DFT results

We ran r2SCAN on MgNi4Ga3 [R-3m, no. 166] (pressure: 8 GPa) and found that its cell volume per atom is 11.7 Å^3/atom.
When K2NaLaF6 [I4/m] (+1.5% biaxial strain in the (001) plane, other dimensions held) is calculated with PBEsol (remark: doubtful), the hole conductivity effective mass (directional harmonic mean) is 4.317 m₀.
When Ti3Re8Al [P3m1, no. 156] ((0001)-plane biaxial strain: -1.5%) is calculated with PBEsol (remark: doubtful: the average over energy may be far from the value at the Fermi level itself, and can even change the other way), the average DOS within approximately ±0.4 eV of the Fermi level is 0.799 states/eV per atom.
We ran r2SCAN on Ir2Ni4Al2C [P4/mmm, no. 123] and found that its ΔHf is -0.38 eV per atom.
When TiMn2S6 [C2/m, no. 12] (pressure: 4 GPa) is calculated with rev-vdW-DF2, the lattice parameter along the a axis is 14.24 Å, the unit-cell parameter b is 3.248 Å, the c-axis lattice parameter is 6.726 Å, the crystallographic density Dx is 3.904 g/cm³, the average distance from each atom to its closest neighbor is 2.308 Å and the shortest bond length from Ti to its first coordination sphere is 2.386 Å.
We ran PBEsol on CdBi2O6 [C2/m] and found that its cell volume per atom is 12.9 Å^3/atom. As measured, CdBi2O6 (P321) has a volume of 13.93 Å³/atom (diffraction).
We ran MACE-MPA-0 (machine-learned potential) on ZrRuCoMg [F-43m] and found that its aggregate compressional wave velocity VP is 5.403 km/s, its aggregate shear-wave velocity VS is 2.873 km/s and its Debye temperature ΘD from the average sound velocity is 381.5 K.
We ran PET-OMAD-S (machine-learned potential) on Hf5Ta [P-62m, no. 189] and found that its ΔHf is 0.07 eV per atom.